First-principles data

Q: What does r2SCAN meta-GGA give for willemite-II silicon nitride?
A: The computed band gap is 4.6 eV.
In the lab, Si3N4 (c (cubic), Fd-3m) shows a band gap of 4.8 eV.

Q: What does DFT-LDA give for Mn2PI [Cm]?
A: The volume is 17 Å³/atom.

Q: What does DFT-LDA give for Au₃TaS₂Te₂ [Cmm2, #35] (under biaxial strain of -0.8% in the (010) plane)?
A: The computed band gap is 0.6 eV.

Task: estimate the TPSS result for palladium diphosphide [C2/c, #15] (remark: doubtful).
Answer: computed smallest direct gap 0.836 eV

Q: What does DFT (PBE) give for monoclinic indium germanate (under biaxial strain of +1.2% in the (010) plane)?
A: The longest distance from Ge to its first shell of neighbours is 1.784 Å and the strain normal to the (010) plane is -1.453 %.

Q: What does DFT (PBE) give for 3C-silicon carbide [F4̄3m, #216]?
A: The computed smallest direct gap is 4.527 eV.
Experiment gives it a smallest direct gap of 6.0 eV (3C, 298 K).

Q: What does PET-OMat-S (machine-learned potential) give for Si₂CrMo₂N₅ [R3m, #160] (remark: not the ground state)?
A: The lowest optical phonon at the zone centre (negative if imaginary) is -71.96 cm⁻¹.

Q: What does DFT (PBE) give for GaAlP2 [P-4m2]?
A: The lowest optical phonon at the zone centre (negative if imaginary) is 122.8 cm⁻¹.

Q: What does MACE-MPA-0 (machine-learned potential) give for SnMoS₄ [Imma, #74] (remark: without LO-TO splitting)?
A: The highest zone-center phonon is 311 cm-1.

Task: estimate the DFT (PBEsol) result for Ta₂HfTiO₈ [Immm, #71].
Answer: volume 12 Å³/atom

Task: estimate the r2SCAN meta-GGA result for AgCr5O8 [Pmna].
Answer: magnetic moment 1.1 μB/atom

Q: What does DFT-LDA give for PtPdNi₂Ge₄ [Pm, #6] (under biaxial strain of +2% in the (001) plane)?
A: The density of states within about 0.2 eV of the Fermi level is 0.278 states/eV per atom.

Task: estimate the optB88-vdW result for TiHfCN [P4/mmm, #123] (under biaxial strain of +1% in the (001) plane).
Answer: volume 11 Å³/atom

Task: estimate the DFT-LDA result for Sr₂TiCoO₆ [P4/mmm, #123] (+3% strain applied along the [001] axis) (remark: doubtful: the k-mesh, or the interpolation on it, may be too coarse).
Answer: magnetic moment 0.2 μB/atom

Task: estimate the DFT (PBEsol) result for chalcopyrite magnesium silicon phosphide.
Answer: lattice constant a 5.735 Å, lattice constant c 10.08 Å, density 2.292 g/cm³, mean distance to the nearest neighbour 2.322 Å, shortest distance from P to its first shell of neighbours 2.249 Å and longest distance from P to its first shell of neighbours 2.249 Å
Measurements on it find a = 5.721 Å and a density of 2.3 g/cm³ (chalcopyrite, 298 K, X-ray).

Q: What does PET-MAD-S 1.6 (machine-learned potential) give for Au5Bi [R32] (-0.8% uniaxial strain along [1-100]) (remark: doubtful: it relaxed to a cell whose proportions differ from the given one's by over 8%)?
A: The volume is 19 Å³/atom.

Q: What does r2SCAN meta-GGA give for Heusler-type trimanganese silicide?
A: The density of states within about 0.2 eV of the Fermi level is 0.425 states/eV per atom, the mean Fermi velocity is 3.021 10⁵ m/s, the spin polarisation near the Fermi level is -87.85 % and the largest spin moment on one atom is 1.657 μB.
Experimentally, it has an ordered moment of 0.19 μB (DO3, for Mn, A,C site).

Q: What does HSE06@PBE give for InGaP2 [Pmn21] (-0.75% biaxial strain in the (001) plane)?
A: The computed smallest direct gap is 1.573 eV.
Experimentally, unstrained InGaP2 (alloy, F-43m) has a band gap of 1.9 eV (295 K).

Task: estimate the PBEsol0 result for GaSc₂N₃ [P3m1, #156].
Answer: computed band gap 3.9 eV

Task: estimate the rev-vdW-DF2 result for Ta2W2Se5Te3 [P3m1] (+1.5% biaxial strain in the (0001) plane).
Answer: strain normal to the (0001) plane -0.616 %

Task: estimate the DFT (PBE) result for ZrTi₂PtSi₄ [Pm, #6] (remark: doubtful: it includes the strain energy of another functional's geometry).
Answer: formation energy -0.6 eV/atom

Task: estimate the DFT (PBEsol) result for diamond-structure silicon (pressure: 8 GPa).
Answer: lattice constant a 5.309 Å, density 2.493 g/cm³, mean distance to the nearest neighbour 2.299 Å and mean distance from the Si site to its 4 nearest neighbours 2.299 Å
Experiment gives Si (Fd-3m) at ambient pressure a = 5.431 Å (crystalline). Experiment gives Si (cubic, Fd-3m) at ambient pressure a density of 2.33 g/cm³ (298 K).

Q: What does vdW-DF give for a sheet of IrO2?
A: The lowest optical phonon at the zone centre (negative if imaginary) is 401.3 cm⁻¹.

Q: What does HSE06 hybrid DFT give for CsCu₃S₂ [P3̄m1, #164]?
A: The computed smallest direct gap is 2.327 eV.

Q: What does DFT (PBEsol) give for rutile-type calcium bromide (-2% strain applied along the [110] axis)?
A: The hole mass (harmonic mean over directions) is 1.579 m_e, the energy relative to the unstrained cell is 2.085 meV/atom and the uniaxial stress, positive in tension is -0.977 GPa.

Task: estimate the DFT (PBEsol) result for ScGe₂TaO₆ [Fm3̄m, #225] (pressure: 1.5 GPa).
Answer: electron effective mass 0.28 m_e

Task: estimate the r2SCAN meta-GGA result for AlInO₃ [R3̄c, #167].
Answer: hole mass (harmonic mean over directions) 5.990 m_e

Task: estimate the PW91 result for PbSnO₂Se [P4/mmm, #123] (remark: doubtful).
Answer: density of states within about 0.2 eV of the Fermi level 0.119 states/eV per atom

Task: estimate the DFT (PBE) result for CeLaCo₂Si₂ [P4mm, #99] (under biaxial strain of +0.5% in the (001) plane) (remark: doubtful).
Answer: density of states within about 0.2 eV of the Fermi level 1.355 states/eV per atom and spin polarisation near the Fermi level 74.52 %

Q: What does r2SCAN meta-GGA give for Pb₂Sn₈Se₅Te₅ [Cm, #8] (under biaxial strain of -0.8% in the (001) plane)?
A: The energy relative to the unstrained cell is 0.677 meV/atom and the mean in-plane stress, positive in tension is -0.428 GPa.

Q: What does SevenNet-0+D3(BJ) (machine-learned potential) give for tantalum pentoxide [I4/mmm, #139]?
A: The formation energy is -2.7 eV/atom.
When Ta2O5 (phase not stated) is measured, the formation enthalpy is -2047 kJ/mol (298 K).

Task: estimate the r2SCAN meta-GGA result for Ba₃Al₂Si₂ [Immm, #71].
Answer: density of states within about 0.2 eV of the Fermi level 0.403 states/eV per atom